RbKZn2Sb2 in #164 / GGA-PBEsol (remark: without LO-TO splitting) / top zone-centre optical mode 207 cm^-1
Li4CuNF2 in #71 / r²SCAN (remark: without LO-TO splitting) / top zone-centre optical mode 941 cm^-1
MgV4GaC2 in P-6m2 / GGA-PBEsol (remark: without LO-TO splitting) / top zone-centre optical mode 726 cm^-1
sphalerite zinc selenide / LDA+U (remark: without LO-TO splitting) / top zone-centre optical mode 220 cm^-1 [experiment: highest zone-centre phonon = 205 cm⁻¹ (zinc blende, powder, 300 K, Raman scattering)]
In2Al4P3As3 in #156, (0001) plane strained biaxially by +1% / HSE (remark: without LO-TO splitting) / top zone-centre optical mode 460 cm^-1
Sc2RuPt in #123, (100) plane strained biaxially by +2% / GGA-PBEsol (remark: without LO-TO splitting) / top zone-centre optical mode 318 cm^-1
InGa3P2Sb2 in #160, +4.5% [11-20]/[1-100] shear strain / PET-OMAD-S (machine-learned potential) (remark: without LO-TO splitting) / top zone-centre optical mode 344 cm^-1
SrGeCl6 in #225 / BEEF-vdW (remark: without LO-TO splitting) / top zone-centre optical mode 315 cm^-1
CaSc2ZrO6 in #146, under an applied pressure of 7.5 GPa / GGA-PBEsol (remark: without LO-TO splitting) / top zone-centre optical mode 688 cm^-1
V6Mo in #148, (0001) plane strained biaxially by +3% / MACE-MPA-0 (machine-learned potential) (remark: without LO-TO splitting) / top zone-centre optical mode 239 cm^-1
lanthanum phosphate in #88 / HSE (remark: without LO-TO splitting) / top zone-centre optical mode 1027 cm^-1 [experiment: LaPO4 (P21/c): highest zone-centre phonon = 1092 cm⁻¹ (powder, 295 K, infrared absorption)]
YHf2Rh3 in #123 / PET-OMAD-S (machine-learned potential) (remark: without LO-TO splitting) / top zone-centre optical mode 171 cm^-1
GePb3C3Sn in #25 / rVV10 (remark: without LO-TO splitting) / top zone-centre optical mode 475 cm^-1
Hf2ZrTiO8 in #35, (001) plane strained biaxially by +1.2% / GGA-PBEsol (remark: without LO-TO splitting) / top zone-centre optical mode 765 cm^-1
SrMgAsO4F in #15 / SevenNet-l3i5 (machine-learned potential) (remark: without LO-TO splitting) / top zone-centre optical mode 794 cm^-1
CuZnSn2O6 in #146 / SevenNet-l3i5 (machine-learned potential) (remark: without LO-TO splitting) / top zone-centre optical mode 556 cm^-1
Ca3W2N6 in I4/mmm / GGA-PBEsol (remark: without LO-TO splitting) / top zone-centre optical mode 923 cm^-1
N2SeS2O2 in #15, under an applied pressure of 0.5 GPa / r²SCAN+D3(BJ) (remark: without LO-TO splitting) / top zone-centre optical mode 1212 cm^-1
Au2PdIn in #139 / GGA-PBEsol (remark: without LO-TO splitting) / top zone-centre optical mode 153 cm^-1
ScNiSn in F-43m / MACE-MPA-0 (machine-learned potential) (remark: without LO-TO splitting) / top zone-centre optical mode 195 cm^-1
HfPtSSe3 in #6 / optB88-vdW (remark: without LO-TO splitting) / top zone-centre optical mode 358 cm^-1
VCrIr3Mn3 in #187 / GGA-PBEsol (remark: without LO-TO splitting) / top zone-centre optical mode 294 cm^-1
magnesium aluminate spinel, +1% uniaxial strain parallel to [110] / r²SCAN (remark: without LO-TO splitting) / top zone-centre optical mode 766 cm^-1 [experiment: unstrained MgAl2O4 (cubic spinel, Fd-3m): highest zone-centre phonon = 768 cm⁻¹ (single crystal, confocal Raman)]
Rb2CdF4 in #139 / MACE-MPA-0 (machine-learned potential) (remark: without LO-TO splitting) / top zone-centre optical mode 380 cm^-1
Li2TlBiO4 in #121 / HISS+SOC (remark: without LO-TO splitting) / top zone-centre optical mode 549 cm^-1
Sc2AlN3 in #139 / GGA-PBEsol (remark: without LO-TO splitting) / top zone-centre optical mode 710 cm^-1
CsScSSe in R3m / r²SCAN (remark: without LO-TO splitting) / top zone-centre optical mode 305 cm^-1
MgTe in F-43m / r²SCAN (remark: without LO-TO splitting) / top zone-centre optical mode 239 cm^-1 [experiment: MgTe (phase not stated): zone-centre TO phonon = 235 cm⁻¹ (300 K, Raman spectroscopy)]
Li2MgZnAs2 in #115 / PET-OMAD-S (machine-learned potential) (remark: without LO-TO splitting) / top zone-centre optical mode 351 cm^-1
BaSrHgAs2 in Cmc21 / PET-OMat-S (machine-learned potential) (remark: without LO-TO splitting) / top zone-centre optical mode 158 cm^-1
Ta2WSiC4 in #156, (0001) plane strained biaxially by -0.8% / MACE-MPA-0 (machine-learned potential) (remark: without LO-TO splitting) / top zone-centre optical mode 597 cm^-1
MgCdO2 in #166 / GGA-PBEsol (remark: without LO-TO splitting) / top zone-centre optical mode 493 cm^-1